Calculated properties

Formula	Symmetry	System	measured	Functional	Remark	Result
ordered In0.5Ga0.5Se	-	nanosheet	-	rSCAN	-	ionization potential 6.14 eV
ilmenite CdSnO3	-	-	-	LDA	-	electron effective mass 0.18 m_e
orthorhombic ZnSiN2 (010)	-	15.8-Å-thick slab	-	HSE06@PBE	-	calculated smallest direct gap 4.152 eV
cesium tantalum chloride Cs2TaCl6	Fm-3m, No. 225	(111) face, 12.3-Å-thick slab	-	GGA-PBE	-	mean distance to the nearest neighbour 2.706 Å; distance between the film's outermost nuclei 8.965 Å; shortest distance between two atoms 2.416 Å
niobium chromium nitride NbCrN	P4/nmm, No. 129	(100) face, 4.5-Å-thick slab	-	r²SCAN	doubtful	work function 4.09 eV
Se2S7	P1, No. 1	-	-	PBE+D3(BJ)	doubtful: the cell and its end members may not have kept one structure	energy of mixing from Se and S in the P3121 structure 18.29 meV/atom
ordered Hg0.8Zn0.2Se (11-20)	R3m, No. 160	6.4-Å-thick slab	-	GGA-PBEsol	-	mean distance to the nearest neighbour 2.544 Å; distance between the film's outermost nuclei 4.734 Å; shortest distance between two atoms 2.387 Å
zirconium nickel silicide ZrNiSi2	Pmn21, No. 31	(100) face, 7.7-Å-thick slab	-	GGA-PBE	-	density of states within about 0.2 eV of the Fermi level 0.342 states/eV per atom
NbMo3S4Se4	Pm, No. 6	Sb_Se (site 1 of 4), doped with 12.5% antimony	-	GFN1-xTB (tight binding)	-	density of states within about 0.4 eV of the Fermi level 0.389 states/eV per atom
calcium magnesium antimonide CaMg2Sb2	P-3m1, No. 164	(10-11) face, 17.7-Å-thick slab	-	PBE+D3	-	electron affinity 4.02 eV
LaPt5 intermetallic	P6/mmm, No. 191	-	a = 5.393, c = 4.388 Å (diffraction)	GGA-PBEsol	-	density 16.88 g/cm³; mean distance to the nearest neighbour 2.753 Å; lattice constant a 5.380 Å; lattice constant c 4.374 Å; mean distance from Pt to its 6 nearest neighbours 2.684 Å
Al2CTe (11-20)	R3m, No. 160	5.4-Å-thick slab	-	SevenNet-l3i5 (machine-learned potential)	-	surface energy 0.66 J/m2
CdZn2S2Se	P3m1	(11-20) surface, 7.9 Å film	-	PBE+D3(BJ)	-	ionization potential 5.86 eV
Si2GeO6	C2, No. 5	-	-	GGA-PBEsol	-	volume 13.1 Å³/atom
tantalum niobium oxide TaNbO5	Pmc21, No. 26	-	-	vdW-DF2	-	calculated band gap 2.55 eV
indium gallium aluminum arsenide InGaAlAs3	Imm2, No. 44	-	-	GGA-PBEsol	-	hole mass (harmonic mean over directions) 0.086 m_e; shear modulus (Hill average) 35.09 GPa; Young's modulus (Hill average) 89.26 GPa; Poisson's ratio (Hill average) 0.272; Vickers hardness (empirical estimate) 5.298 GPa
cesium tin lead fluoride Cs4Sn3PbF12	Im-3m, No. 229	-	-	SevenNet-0 (machine-learned potential)	-	shear modulus (Hill average) 16.02 GPa; Young's modulus (Hill average) 42.70 GPa; highest zone-centre vibration of the computed cell 370.6 cm⁻¹; Poisson's ratio (Hill average) 0.333; longitudinal speed of sound in a polycrystal 3.619 km/s; transverse speed of sound in a polycrystal 1.812 km/s
ordered Cd0.75Hg0.25Se0.25S0.75	Pm, No. 6	-	-	Stillinger-Weber (force field)	-	shear modulus (Hill average) 34.19 GPa; Young's modulus (Hill average) 86.37 GPa; highest zone-centre vibration of the computed cell 368.8 cm⁻¹; energy of mixing from Cd3HgSe4 and Cd3HgS4 in the Pm structure 1.852 meV/atom
HfSiTe (100)	P4/nmm, No. 129	5.5-Å-thick slab	-	GGA-PBE	-	work function 4.32 eV
cubic Li3Sb (110)	-	13.9-Å-thick slab	Li3Sb (α, Na3As type, P63/mmc): ionisation energy = 3.9 eV (photoemissive threshold)	GGA-PBE	-	ionization potential 3.87 eV
LiBaBi intermetallic	P-6m2, No. 187	(11-20) face, 12.1-Å-thick slab	-	GGA-PBEsol	-	surface energy 0.66 J/m2
Ag2TaNbO6	R-3	(11-20) surface, 10.9 Å film	-	LDA	-	ionization potential 5.95 eV
ordered Sn0.125Ge0.875	P3m1, No. 156	-	-	GGA-PBEsol	-	lattice constant a 4.084 Å; lattice constant c 13.47 Å
Ta2TiGe2Si4 (001)	C222, No. 21	13.4-Å-thick slab	-	GGA-PBE	-	density of states within about 0.2 eV of the Fermi level 0.588 states/eV per atom